Calculated properties

According to PET-OMAD-S (machine-learned potential), niobium arsenide (I4$_1$md) has a V/N of 17.2 Å^3/atom. In experiments on it, the volume is 17.39 Å³/atom (diffraction). According to SCAN, the zinc tungsten oxide Zn$_4$WO$_7$ (F$\bar{4}$3m) (biaxially strained by +2% in the (111) plane) has a calculated E$_g$^dir of 3.054 eV. At the PBEsol level, a nanosheet of manganese bismuth telluride MnBi$_2$Te$_4$ shows a valence band maximum below the vacuum level of 4.83 eV. At the PBE level, the titanium cobalt silicide Ti$_2$CoSi (F$\bar{4}$3m) (biaxially strained by -2% in the (001) plane) shows a V/N of 13.4 Å^3/atom.